CsCl-type RhAl | PBEsol+DMFT | max. long-lived d moment (PM state): 0.062 μB | highest instantaneous on-site magnetic moment of the d electrons: 1.120 μB | m*/m_band: 1.072
ScAlB4 (#191), 1 + 1 superlattice | PBEsol | atomic volume: 9.1 Å³/atom
InGa3Te3Se (#156), +0.75% biaxial strain in the (0001) plane | LDA | elastic strain energy: 0.884 meV atom⁻¹ | average in-plane stress (tensile positive): 0.672 GPa
Pd3Al (#140) | r2SCAN | heat of formation: -0.65 eV atom⁻¹
AuZn (#51) | PET-MAD-S 1.6 (machine-learned potential) (remark: doubtful) | atomic volume: 15.6 Å³/atom; vs experiment: AuZn (Pm-3m): volume = 15.58 Å³/atom (diffraction)
PdNiP (#189), on the lattice of PdNiAs | PBEsol+DMFT | max. long-lived d moment (PM state): 0.072 μB | highest instantaneous on-site magnetic moment of the d electrons: 1.010 μB | m*/m_band: 1.221
Ba2LaRuO6 (#148), +2% uniaxial strain along [11-20] | HSE06 (remark: not the ground state) | lowest zone-centre optic mode frequency (negative when imaginary): 34.49 1/cm
MgTiO3 (#62), on the lattice of MgSiO3 | DD-r2SCANH | calculated VBM–CBM gap: 4.67 eV; vs experiment: unstrained MgTiO3 (R-3): band gap = 3.7 eV (298 K)
LiYS2 (I41/amd) | r2SCAN | heat of formation: -2.15 eV atom⁻¹
SiGe (P-6m2) | HSE06 | calculated min. direct gap: 0.969 eV
CaHg2ZnS4 (P3m1) | r2SCAN | hole eff. mass (directional harmonic avg.): 0.469 m_0
InGa3P2Sb2 (#115), -3% biaxial strain in the (001) plane | r2SCAN (remark: without LO-TO splitting) | top zone-centre optical mode: 345 1/cm
Na2ZnSnSe2S2 (C2) | PET-OMat-S (machine-learned potential) | polycrystalline shear wave velocity: 1.651 km/s | Debye temperature (elastic): 183.6 K
MgZn4Se3Te2 (R3m) | HISS | calculated min. direct gap: 1.963 eV | hole eff. mass (directional harmonic avg.): 0.373 m_0
In5PAs4 (#44) | PET-MAD-S 1.6 (machine-learned potential) | Debye temperature (elastic): 236.1 K
Hf2NbV5S12 (P1) | MACE-MPA-0 (machine-learned potential) | atomic volume: 19.7 Å³/atom
ReMo3Se8 (#187) | HSE06+D3(BJ) | calculated VBM–CBM gap: 0.00 eV
Mg2Cd2Hg2Te3S3 (#5) | PBEsol (remark: doubtful) | direction-averaged optical dielectric constant: 8.188 | long-wavelength index of refraction (isotropic average): 2.861
Ta8Ga (I4/mmm) | PBEsol (remark: without LO-TO splitting) | top zone-centre optical mode: 187 1/cm
Zr4C3N (Cmmm) | HSE03+SOC | calculated VBM–CBM gap: 0.00 eV
TiNbSi4C6 (#25) | r2SCAN | heat of formation: -0.20 eV atom⁻¹
Mg2NiAg3 (R-3m) | HSE06 | heat of formation: 0.00 eV atom⁻¹
PbPdPt2O6 (#65) | LDA (VWN) | average DOS within approximately ±0.2 eV of the Fermi level: 0.433 states/eV per atom
W2TiMoSe8 (#25) | rVV10 | lowest zone-centre optic mode frequency (negative when imaginary): 20.53 1/cm
Li5CuO4 (C2/m), -1.5% biaxial strain in the (100) plane, other dimensions held | sX-LDA | calculated min. direct gap: 3.433 eV
Ti3FeAl4 (#123) | PBEsol | atomic volume: 14.7 Å³/atom
BaBi2S4 (#166) | rVV10 | hole eff. mass (directional harmonic avg.): 0.560 m_0 | shear modulus (VRH average): 21.46 GPa | Hill-averaged Young's modulus: 54.58 GPa | elastic constant C11: 81.32 GPa | elastic constant C12: 25.96 GPa
W2Rh (#227), on the lattice of Cr2Rh | rev-vdW-DF2 | average DOS within approximately ±0.2 eV of the Fermi level: 0.526 states/eV per atom
Cu2CdGeS2Te2 (#42) | r2SCAN (remark: doubtful: the gap is so narrow that the bands may be inverted) | electron effective mass: 0.08 m_0
Ca2SnGeAs4 (#82) | r2SCAN (remark: without LO-TO splitting) | top zone-centre optical mode: 272 1/cm
Heusler VCo2Al | r2SCAN | atomic volume: 11.7 Å³/atom
Ca3N2 (#164) | AM05 | lowest zone-centre optic mode frequency (negative when imaginary): 120.4 1/cm